With r2SCAN+D3(BJ)-ATM, we obtain for In₄Bi₃Sb (P-43m) a shear modulus (Hill average) of 17.04 GPa, a Young's modulus (Hill average) of 44.68 GPa, an elastic constant C11 of 54.66 GPa, an elastic constant C12 of 31.81 GPa, an elastic constant C44 of 22.27 GPa and a Poisson's ratio (Hill average) of 0.311.
With PBEsol, we obtain for GeSi₃ (Fmm2) a shear modulus (Hill average) of 42.98 GPa and a Young's modulus (Hill average) of 108.6 GPa.
Calculations on LaYCu₂Sb₄ (P4mm) with SevenNet-l3i5 (machine-learned potential) yield a shear modulus (Hill average) of 23.57 GPa, a Young's modulus (Hill average) of 63.08 GPa, an elastic constant C11 of 103.0 GPa, an elastic constant C12 of 52.01 GPa, an elastic constant C13 of 50.27 GPa and an elastic constant C33 of 79.53 GPa.
Calculations on MgCdZn₈O₁₀ (P3m1) with MACE-MPA-0 (machine-learned potential) yield a shear modulus (Hill average) of 36.22 GPa, a Young's modulus (Hill average) of 98.84 GPa, an elastic constant C11 of 173.0 GPa, an elastic constant C12 of 99.89 GPa, an elastic constant C13 of 88.74 GPa and an elastic constant C33 of 193.9 GPa.
Calculations on MgCdIn₄S₈ (F-43m) with PET-OMAD-S (machine-learned potential) yield a shear modulus (Hill average) of 22.16 GPa, a Young's modulus (Hill average) of 59.99 GPa, an elastic constant C11 of 84.78 GPa, an elastic constant C12 of 59.90 GPa, an elastic constant C44 of 32.61 GPa and a Poisson's ratio (Hill average) of 0.353.
With PET-OMat-S (machine-learned potential), we obtain for HfZrN₂ (P-6m2) a shear modulus (Hill average) of 140.7 GPa, a Young's modulus (Hill average) of 352.4 GPa, an elastic constant C11 of 450.5 GPa, an elastic constant C12 of 143.7 GPa, an elastic constant C13 of 117.0 GPa and an elastic constant C33 of 478.9 GPa.
Calculations on GaAlAsSb (R3m) with PET-OMat-S+D3(BJ) (machine-learned potential) yield a shear modulus (Hill average) of 32.80 GPa, a Young's modulus (Hill average) of 83.03 GPa, an elastic constant C11 of 110.1 GPa, an elastic constant C12 of 36.52 GPa, an elastic constant C13 of 30.22 GPa and an elastic constant C33 of 117.4 GPa.
Calculations on fcc wolfram with EAM (force field) (remark: doubtful: the cell is unstable against strain in DFT) yield a shear modulus (Hill average) of 69.47 GPa, a Young's modulus (Hill average) of 183.0 GPa, an elastic constant C11 of 219.7 GPa, an elastic constant C12 of 140.4 GPa and an elastic constant C44 of 101.1 GPa. As measured, W (Im-3m) has a shear modulus of 150 GPa. As measured, W (bcc, Im-3m) has a Young's modulus of 407 GPa (298 K).
Calculations on YSc₂InAs₄ (I4/mmm) with PET-MAD-S 1.6 (machine-learned potential) yield a shear modulus (Hill average) of 39.77 GPa, a Young's modulus (Hill average) of 101.6 GPa, an elastic constant C11 of 166.4 GPa, an elastic constant C12 of 33.58 GPa, an elastic constant C13 of 36.08 GPa and an elastic constant C33 of 142.4 GPa.
With PET-MAD-S 1.6 (machine-learned potential), we obtain for CdZnTe₂ (R3m) a shear modulus (Hill average) of 18.36 GPa, a Young's modulus (Hill average) of 48.06 GPa, an elastic constant C11 of 68.50 GPa, an elastic constant C12 of 27.84 GPa, an elastic constant C13 of 26.24 GPa and an elastic constant C33 of 79.86 GPa.
With PET-MAD-S 1.6 (machine-learned potential), we obtain for GaAl11 (Amm2) a shear modulus (Hill average) of 27.14 GPa and a Young's modulus (Hill average) of 73.36 GPa.
Calculations on CoAuIn2 (Cmmm) with PET-OMat-S (machine-learned potential) yield a shear modulus (Hill average) of 30.81 GPa, a Young's modulus (Hill average) of 82.59 GPa, a Poisson's ratio (Hill average) of 0.341, a longitudinal speed of sound in a polycrystal of 3.594 km/s, a transverse speed of sound in a polycrystal of 1.767 km/s and an elastic Debye temperature of 216.1 K.
With Stillinger-Weber (force field), we obtain for Cd6S3SeTe2 (P3m1) a shear modulus (Hill average) of 28.67 GPa, a Young's modulus (Hill average) of 72.50 GPa, an elastic constant C11 of 87.69 GPa, an elastic constant C12 of 32.23 GPa, an elastic constant C13 of 30.56 GPa and an elastic constant C33 of 99.94 GPa.
Calculations on ScInN₂ (P4/mmm) with PBEsol yield a shear modulus (Hill average) of 120.8 GPa, a Young's modulus (Hill average) of 300.1 GPa, an elastic constant C11 of 381.5 GPa, an elastic constant C12 of 83.49 GPa and an elastic constant C13 of 127.0 GPa.
With GFN1-xTB (tight binding), we obtain for indium monophosphide (P-6m2) a shear modulus (Hill average) of 36.25 GPa, a Young's modulus (Hill average) of 95.48 GPa and an energy relative to the zinc blende structure of 171.1 meV/atom. When InP (F-43m) is measured, the shear modulus is 34 GPa. When InP (zincblende, F-43m) is measured, the Young's modulus is 92 GPa (single crystal, 300 K, any direction within (111) plane, derived from measured elastic constants, ultrasound velocity).
Calculations on Sn₂Si₄C₅Ge (Pm) with PET-OMat-S (machine-learned potential) yield a shear modulus (Hill average) of 100.7 GPa, a Young's modulus (Hill average) of 243.5 GPa, a Poisson's ratio (Hill average) of 0.210, a Vickers hardness (empirical estimate) of 15.20 GPa, a longitudinal speed of sound in a polycrystal of 7.535 km/s and a transverse speed of sound in a polycrystal of 4.567 km/s.
With PBE, we obtain for niobium monophosphide (I4₁md) a shear modulus (Hill average) of 109.5 GPa, a Young's modulus (Hill average) of 275.4 GPa, an elastic constant C11 of 327.4 GPa, an elastic constant C12 of 152.1 GPa, an elastic constant C13 of 124.1 GPa and an elastic constant C33 of 264.4 GPa. As measured, it has a C11 of 350 GPa (tetragonal non-centrosymmetric, single crystal, 77 K, ultrasound pulse-echo) and a C33 of 280 GPa (tetragonal, 1.8 K, ultrasound pulse-echo with density).
Calculations on BaSrTi2O6 (Amm2) with rigid-ion Morse (force field) (remark: doubtful) yield a shear modulus (Hill average) of 90.64 GPa, a Young's modulus (Hill average) of 229.9 GPa, a Poisson's ratio (Hill average) of 0.268, a longitudinal speed of sound in a polycrystal of 7.176 km/s, a transverse speed of sound in a polycrystal of 4.038 km/s and an elastic Debye temperature of 577.2 K.
Calculations on Ca₆GaN₅ (P6₃/mcm) (keeping the Sr₆GaN₅ lattice) with PBE yield a shear modulus (Hill average) of 12.18 GPa, a Young's modulus (Hill average) of 31.53 GPa, an elastic constant C11 of 72.21 GPa, an elastic constant C12 of 19.57 GPa and an elastic constant C13 of -15.67 GPa.
Calculations on TiNiAl2 (P3m1) with EAM (force field) yield a shear modulus (Hill average) of 29.15 GPa, a Young's modulus (Hill average) of 77.98 GPa, an elastic constant C11 of 137.2 GPa, an elastic constant C12 of 74.23 GPa, an elastic constant C13 of 47.15 GPa and an elastic constant C33 of 117.8 GPa.
Calculations on CdHgZnTe3 (P3m1) with MACE-MPA-0 (machine-learned potential) yield a shear modulus (Hill average) of 14.29 GPa, a Young's modulus (Hill average) of 37.97 GPa, an elastic constant C11 of 60.05 GPa, an elastic constant C12 of 27.29 GPa, an elastic constant C13 of 22.50 GPa and an elastic constant C33 of 67.49 GPa.
Calculations on Al₆N₃P₂As (P3m1) with MACE-MPA-0 (machine-learned potential) yield a shear modulus (Hill average) of 43.92 GPa, a Young's modulus (Hill average) of 116.7 GPa, an elastic constant C11 of 156.8 GPa, an elastic constant C12 of 82.00 GPa, an elastic constant C13 of 82.45 GPa and an elastic constant C33 of 223.7 GPa.
With MACE-MPA-0 (machine-learned potential), we obtain for RuNiAl2 (P4/mmm) a shear modulus (Hill average) of 102.1 GPa, a Young's modulus (Hill average) of 256.7 GPa, an elastic constant C11 of 312.0 GPa, an elastic constant C12 of 128.5 GPa, an elastic constant C13 of 101.3 GPa and an elastic constant C33 of 299.1 GPa.
With SevenNet-0 (machine-learned potential), we obtain for SnGeTi4O12 (C2) a shear modulus (Hill average) of 11.76 GPa, a Young's modulus (Hill average) of 25.52 GPa, a Poisson's ratio (Hill average) of 0.085, a longitudinal speed of sound in a polycrystal of 3.043 km/s, a transverse speed of sound in a polycrystal of 2.049 km/s and an elastic Debye temperature of 249.9 K.
With MACE-MPA-0 (machine-learned potential), we obtain for Mg2CdZnSe4 (Cm) a shear modulus (Hill average) of 17.45 GPa and a Young's modulus (Hill average) of 46.43 GPa.
With PBEsol, we obtain for ScTaFe2 (Fm-3m) a shear modulus (Hill average) of 89.78 GPa, a Young's modulus (Hill average) of 233.9 GPa, an elastic constant C11 of 374.1 GPa, an elastic constant C12 of 109.8 GPa, an elastic constant C44 of 69.00 GPa and a Poisson's ratio (Hill average) of 0.303.
With MACE-MPA-0 (machine-learned potential), we obtain for ScCu₂InO₄ (C2/m) a shear modulus (Hill average) of 34.56 GPa, a Young's modulus (Hill average) of 94.48 GPa, a Poisson's ratio (Hill average) of 0.367, a longitudinal speed of sound in a polycrystal of 5.574 km/s, a transverse speed of sound in a polycrystal of 2.554 km/s and an elastic Debye temperature of 357.7 K.
Calculations on rocksalt indium mononitride (Fm-3m) (keeping the ScN lattice) with LDA yield a shear modulus (Hill average) of 157.3 GPa, a Young's modulus (Hill average) of 408.3 GPa, an elastic constant C11 of 581.3 GPa, an elastic constant C12 of 213.4 GPa and an elastic constant C44 of 141.7 GPa.
Calculations on Sr₂FeTeO₆ (Fm-3m) with PET-OMat-S (machine-learned potential) yield a shear modulus (Hill average) of 63.66 GPa, a Young's modulus (Hill average) of 162.2 GPa, an elastic constant C11 of 197.7 GPa, an elastic constant C12 of 80.19 GPa and an elastic constant C44 of 67.16 GPa.
With SevenNet-l3i5 (machine-learned potential), we obtain for Al3V3N8 (Pm) a shear modulus (Hill average) of 38.99 GPa, a Young's modulus (Hill average) of 104.2 GPa, a Poisson's ratio (Hill average) of 0.336, a longitudinal speed of sound in a polycrystal of 6.893 km/s, a transverse speed of sound in a polycrystal of 3.428 km/s and an elastic Debye temperature of 495.3 K.
With PBE, we obtain for yttrium indate (R32) a shear modulus (Hill average) of 57.16 GPa, a Young's modulus (Hill average) of 151.3 GPa, an elastic constant C11 of 242.6 GPa, an elastic constant C12 of 123.2 GPa and an elastic constant C13 of 98.04 GPa.
Calculations on Ga₄PSb₃ (Pmm2) (keeping the In₄PSb₃ lattice) with PET-OMAD-S (machine-learned potential) yield a shear modulus (Hill average) of 22.60 GPa, a Young's modulus (Hill average) of 48.47 GPa, a Poisson's ratio (Hill average) of 0.072, a longitudinal speed of sound in a polycrystal of 3.346 km/s, a transverse speed of sound in a polycrystal of 2.272 km/s and an elastic Debye temperature of 232.3 K.